- InAuCo (space group P3m1): PBEsol lattice constant a 4.434 Å, lattice constant c 5.563 Å, density 13.00 g/cm³, mean distance to the nearest neighbour 2.666 Å, shortest distance between two atoms 2.645 Å
- ReCs3O4 (space group Imm2): PBEsol lattice constant a 6.494 Å, lattice constant b 9.416 Å, lattice constant c 6.329 Å
- Ni4Pt2Co3, (100)-oriented film, film thickness ~11 Å, plane indexed on the ordered lattice: PBEsol lattice constant a 3.582 Å, lattice constant b 7.647 Å, mean distance to the nearest neighbour 2.440 Å, height between the outermost atoms 10.08 Å
- Sc4Mg5Ca (space group P4/mmm): r2SCAN lattice constant a 3.653 Å, lattice constant c 18.52 Å
- Ag: r2SCAN lattice constant a 12.31 Å [lab value: a = 4.08 Å]
- FeYGe2 (space group R-3m): PBEsol (remark: not the ground state) lattice constant a 3.997 Å, lattice constant c 14.78 Å, density 7.064 g/cm³, mean distance to the nearest neighbour 2.537 Å, shortest distance between two atoms 2.422 Å
- MnGa4Al (space group I4/mcm): PBEsol lattice constant a 6.251 Å, lattice constant c 9.658 Å
- AlAgZr (space group P-6m2): r2SCAN lattice constant a 4.502 Å, lattice constant c 3.186 Å, density 6.713 g/cm³, mean distance to the nearest neighbour 2.749 Å, shortest distance between two atoms 2.599 Å
- ordered Hg0.125Zn0.875Se (space group Pm): r2SCAN lattice constant a 7.021 Å, lattice constant b 4.043 Å, lattice constant c 13.45 Å
- Sc6AsS5 (space group C2/m), Ti dopant on a Sc site (Ti(Sc)) (site 2 of 2), x_Ti = 16.7%: r2SCAN lattice constant a 6.381 Å, lattice constant b 11.12 Å, lattice constant c 6.379 Å, mean distance from the doped site to its 6 nearest neighbours 2.596 Å, change in volume per atom -1.868 %
- Pt3RhV2 (space group Pmm2): r2SCAN lattice constant a 2.717 Å, lattice constant b 3.728 Å, lattice constant c 8.407 Å, density 15.40 g/cm³, mean distance to the nearest neighbour 2.660 Å, shortest distance between two atoms 2.634 Å
- SnTlBr3 (space group Cmcm): r2SCAN lattice constant a 4.353 Å, lattice constant b 14.11 Å, lattice constant c 11.11 Å
- HfSiC2 (space group P3m1): r2SCAN lattice constant a 3.301 Å, lattice constant c 22.19 Å
- HfSeTe (space group Cm): r²SCAN+D3(BJ) lattice constant a 33.45 Å, lattice constant b 3.865 Å, lattice constant c 6.568 Å, density 7.531 g/cm³, mean distance to the nearest neighbour 2.731 Å, β of the conventional cell 90.51 °
- Ga2InY5 (space group Fmmm), Tl dopant on an In site (Tl(In)), site fraction 1/4: r2SCAN lattice constant a 10.97 Å, lattice constant b 10.98 Å, lattice constant c 14.33 Å, mean distance from the doped site to its 10 nearest neighbours 3.333 Å, change in volume per atom -0.136 %
- CoBa2Si2O7 (space group C2/c), N dopant on an O site (N(O)) (site 2 of 4), site fraction 1/28: HSE06 lattice constant a 8.437 Å, lattice constant b 10.77 Å, lattice constant c 8.493 Å, mean distance from the doped site to its nearest neighbour 1.707 Å, change in volume per atom -0.059 %
- CdCN2 (space group R-3m), Ti dopant on a Cd site (Ti(Cd)), site fraction 1/16: HSE06 lattice constant a 3.553 Å, lattice constant c 14.51 Å, mean distance from the doped site to its 6 nearest neighbours 2.269 Å, change in volume per atom -0.858 %
- InCa3Na3P4 (space group P6_3mc), Tl dopant on an In site (Tl(In)), site fraction 1/4: r2SCAN lattice constant a 9.366 Å, lattice constant c 7.110 Å, mean distance from the doped site to its 4 nearest neighbours 2.587 Å, change in volume per atom 0.318 %
- CuCaSb (space group P6_3/mmc): r2SCAN lattice constant a 4.438 Å, lattice constant c 8.254 Å [lab value: a = 4.451, c = 8.146 Å (diffraction)]
- BiCa2O4 (space group I4_1/amd), Sb dopant on a Bi site (Sb(Bi)), site fraction 1/4: r2SCAN lattice constant a 6.725 Å, lattice constant c 9.553 Å, mean distance from the doped site to its 4 nearest neighbours 1.904 Å, change in volume per atom -0.813 %
- Y2MgO4 (space group Imma), Sr dopant on an Y site (Sr(Y)) (6-fold site), site fraction 1/8: PBEsol lattice constant a 6.599 Å, lattice constant b 6.707 Å, lattice constant c 8.889 Å, mean distance from the doped site to its 6 nearest neighbours 2.405 Å, change in volume per atom 1.661 %
- SnAu6Ag2 (space group Immm): r2SCAN (remark: doubtful: the k-mesh, or the interpolation on it, may be too coarse) lattice constant a 4.042 Å, lattice constant b 8.913 Å, lattice constant c 9.039 Å
- ordered Ta0.5Nb0.5W0.5Mo0.5, (110)-oriented film, slab thickness of about 9 Å: PBEsol lattice constant a 4.523 Å, lattice constant b 6.415 Å, mean distance to the nearest neighbour 2.711 Å, height between the outermost atoms 6.719 Å
- SnNiCu2O4 (space group P2/m): r2SCAN lattice constant a 5.331 Å, lattice constant b 3.157 Å, lattice constant c 6.044 Å